Computed values

compound & space group & case & functional & remark & result & measured \\
\hline
β-Ga$_2$Se$_3$ (010) & Cc & - & r²SCAN & - & surface energy 0.38 J/m2 & - \\
RbYTe2 & P63/mmc & - & r2SCAN+rVV10 & - & lattice thermal conductivity along a at 300 K by the Boltzmann equation in r2SCAN 3.10 W/(m K); lattice thermal conductivity along b at 300 K by the Boltzmann equation in r2SCAN 3.10 W/(m K); lattice thermal conductivity along c at 300 K by the Boltzmann equation in r2SCAN 1.97 W/(m K); free path beyond which half of the heat is carried at 300 K by the Boltzmann equation in r2SCAN 15.7 nm; mean lattice thermal conductivity with one isotope of each element at 300 K by the Boltzmann equation in r2SCAN 2.76 W/(m K); share of the heat-carrying phonons' scattering that is by four-phonon collisions at 300 K by the Boltzmann equation in r2SCAN 10.4 % & - \\
α-Sr$_3$P$_2$O$_8$ & R$\bar{3}$m & - & HSE06 & - & volume 12.9 Å³/atom & volume = 12.76 Å³/atom (diffraction) \\
Zr$_3$SiN & Cmcm & - & r²SCAN & - & resistivity at 300 K of a square wire 8 nm wide in r2SCAN, with any correction for spin-orbit coupling 26.7 μΩ cm; Drude lifetime of the electrons at 300 K in r2SCAN, with any correction for spin-orbit coupling 13.8 fs; phonon-limited resistivity at 77 K by Ziman's formula in r2SCAN, with any correction for spin-orbit coupling 3.17 μΩ cm; plasma energy in r2SCAN, with any correction for spin-orbit coupling 3.32 eV; rise of the phonon-limited resistivity with temperature at 300 K 0.406 % per K; ratio of the highest to the lowest resistivity by direction in r2SCAN, with any correction for spin-orbit coupling 3.73 & - \\
InZnAsSe & R3m & - & Boltzmann equation in r2SCAN & - & share of the lattice thermal conductivity that is tunnelling between modes at 300 K by the Boltzmann equation in r2SCAN 0.95 %; ratio of the best direction's lattice thermal conductivity to the worst's at 300 K by the Boltzmann equation in r2SCAN 1.02; lattice thermal conductivity in its worst direction at 300 K by the Boltzmann equation in r2SCAN 8.97 W/(m K); mean width of the phonons, as a share of their frequency, at 300 K by the Boltzmann equation in r2SCAN 1.65 %; mean lattice thermal conductivity at 300 K by the Boltzmann equation in r2SCAN 9.04 W/(m K) & - \\
Ag$_3$GeTe$_4$ & Pm$\bar{3}$m & - & r2SCAN+rVV10 & - & density 7.67 g/cm³; energy above competing phases 36 meV/atom; cohesive energy 2.98 eV/atom; states at Fermi level 0.47 per eV per atom & - \\
GaNi$_4$Ge$_3$ (120) & Pmc2$_1$ & nonmagnetic calculation & r²SCAN & - & work function 4.68 eV & - \\
Ho2O2(SO4) & C2/c & - & HSE06 & 4f levels left out & calculated band gap 7.17 eV & - \\